Simulation summary

Compound  Space group  Case  lab value  Method  Calculated energy band gap [eV]
KB3S5  P1  +1.2% uniaxial strain along [010]  -  HSE06  3.63
MgAuCsTe2  Cmme  +1.5% (010) biaxial strain  -  HSE06  2.82
SrBaTe2  R-3m  +3% [11-20] uniaxial strain, lateral dimensions fixed  -  HSE06  2.36
Cs2ThBr6  P-3m1  -  -  HSE06  5.36
Cd2MgS3  P3m1  -2% (0001) biaxial strain  -  HISS  2.94
AuAgNa2Se2  P-6m2  -  -  PBEsol  0.00
Ba2LaTaO6  C2/m  -  -  HSE06  5.10
ScSr2O3Cl  P4/nmm  uniaxially strained by +1.5% along [110]  -  r2SCAN  4.61
Cd4STe3  Amm2  -  -  evGW0@r2SCAN  1.14
tetragonal scheelite VBiO4  -  +2% [001] uniaxial strain, lateral dimensions fixed  -  evGW0@r2SCAN  3.88
Pt2NiGa  P4/mmm  -  -  LDA (VWN)  0.00
Nb2W5  R-3m  +1% biaxial strain in the (0001) plane  -  HSE12s  0.00
NaF  P6_3/mmc  -  NaF (Fm-3m): band gap = 11.5 eV (approximate value)  PBEsol  5.55
CaPbF6  Fm-3m  at 4 GPa  -  GLLB-SC  7.49
Rb4SSe  R-3m  at the lattice parameters of K4SSe  -  r2SCAN  2.52
CdHgZn2Se4  I-4  -  -  r2SCAN+SOC  0.78
ZnCaBaAs2  Cmc2_1  -  -  HISS  1.31
β-cristobalite SiO2  I-42d  -  SiO2 (phase not stated): band gap = 9.0 eV (300 K)  r2SCAN  6.53
InTi8  I4/mmm  -  -  LDA  0.00
Ca3BaO4  Pm-3m  -  -  HSE06  3.87
SrGeS2  R-3m  -  -  DSH  2.46
TiMo2CN2  Cm  -  -  HSEsol  0.00
Zn5SSe4  R3m  -  ZnS0.2Se0.8 (P63mc): band gap = 2.84 eV (nanostructure, UV-vis absorption edge)  HSE06  2.47
zinc blende SiGe  F-43m  -  Si0.5Ge0.5 (alloy, amorphous): optical gap = 1.43 eV (film, hydrogenated a-Si,Ge:H, about 50 at.% Ge, magnetron sputtered, Tauc plot)  PBE0  1.76
thortveitite-type In2Ge2O7  C2/m  -  band gap = 4.43 eV  HSE06  3.87
AuNiAgIn  F222  -  -  PBEsol+DMFT  0.00
ScLaS2  P4/mmm  -  -  r2SCAN+SOC  0.00
Ru2YLaGe2Si4  Amm2  -  -  rev-vdW-DF2  0.00
TiCoSi  P-62m  -  -  rSCAN  0.00
Ga3CuP2Se2  P-4m2  -  -  HSE06  1.59
Ti2Te5Se  Pm  -  -  rVV10  0.00
PdAgNi2Ti8  I4/mmm  -  -  HSE03  0.00